Simulation summary

vdW-DF-cx gives a (010) slab of ordered Hf0.5Ti0.5O2 (Pc) (14.2 Å thin film) an E_vac − E_CBM of 4.87 eV. DFT (PBE) predicts that a (101) slab of cooperite (platinum(II) sulfide) (12.1 Å thin film) has an E_vac − E_CBM of 4.86 eV. DFT (PBEsol) predicts that a (100) slab of tantala (Cmmm) (7.7 Å thin film) has an E_vac − E_CBM of 4.01 eV. In experiments on Ta2O5 (phase not stated), the electron affinity is 3.3 eV. DFT (PBEsol) gives an ultrathin sheet of ordered MgBr0.5Cl1.5 an E_vac − E_CBM of 3.05 eV. r²SCAN+D3(BJ) predicts that an ultrathin sheet of Janus SnSSe (P3m1) (1L nanosheet) (remark: doubtful) has an E_vac − E_CBM of 5.37 eV. PBE+D4 predicts that a (11-20) slab of Ga2NP (R3m) (7.0 Å thin film) has an E_vac − E_CBM of 4.25 eV. DFT (PBEsol) gives a (110) slab of ordered Mg0.2Zn0.8O (I4/mmm) (6.4 Å thin film) an E_vac − E_CBM of 3.90 eV. Experiment gives Mg0.2Zn0.8O (P63mc) an electron affinity of 3.7 eV (film, UPS and UV-vis Tauc gap). rev-vdW-DF2 predicts that an ultrathin sheet of ordered GeS0.5Se0.5 (Pmc2_1) (3L) (remark: doubtful) has an E_vac − E_CBM of 3.68 eV. DFT (PBEsol) gives an ultrathin sheet of Ga2In2TeSe3 (remark: doubtful) an E_vac − E_CBM of 4.08 eV. HSE06@PBE gives an ultrathin sheet of As2Se2S an E_vac − E_CBM of 3.45 eV. PBE+D3(BJ) predicts that a sheet of beta-GaSe (P63/mmc) (2 layers) has an E_vac − E_CBM of 3.93 eV. Experiment gives GaSe (phase not stated) an electron affinity of 3.35 eV. SCAN predicts that a sheet of Sn2SeSO8 (remark: doubtful) has an E_vac − E_CBM of 4.14 eV. DFT (PBE) gives the (110) surface of chalcopyrite CuInS2 (I-42d) (5.8 Å film) an E_vac − E_CBM of 4.04 eV. In experiments on CuInS2 (chalcopyrite, I-42d), the electron affinity is 4.04 eV. DFT (PBE) gives a (111) slab of yttrium hexaboride (Pm-3m) (4.7 Å thin film) an E_vac − E_CBM of 4.41 eV. DFT (PBEsol) gives an ultrathin sheet of ordered W0.5Mo0.5Se2 an E_vac − E_CBM of 3.69 eV. rVV10 gives a slab model of the (001) surface of lead(II) sulfide (t ≈ 12 Å, outermost Pb atoms replaced with Sn) an E_vac − E_CBM of 3.69 eV. DFT (PBEsol) gives a (010) slab of lautite (CuAsS) (5.6 Å thin film) an E_vac − E_CBM of 4.08 eV. DFT (PBEsol) gives the (11-20) surface of LiAlS2 (P3m1) (9.4 Å film) an E_vac − E_CBM of 3.75 eV. HSE06 hybrid DFT predicts that an ultrathin sheet of TaInS2Se2 (Pm) (1L nanosheet) (remark: doubtful) has an E_vac − E_CBM of 5.24 eV. rVV10 predicts that a (110) slab of zircon thorium germanate (12.8 Å thin film) has an E_vac − E_CBM of 3.80 eV. HSE06@PBE gives the neutral point defect Vac_{Te} (next to 3 Bi and 3 Ge) in a sheet of GeBiSbTe4 (28-site supercell) (remark: doubtful) an E_vac − E_CBM of 4.26 eV. HSE06 hybrid DFT predicts that a slab model of the (001) surface of silica (approximately 8 Å thick) has an E_vac − E_CBM of 3.88 eV. PBE+D3(BJ) predicts that an ultrathin sheet of α-hafnium nitride bromide (2L) has an E_vac − E_CBM of 3.96 eV. HSE06@PBE predicts that a sheet of Sb2SSeTe (R3m) (1 layer) (remark: doubtful) has an E_vac − E_CBM of 4.71 eV.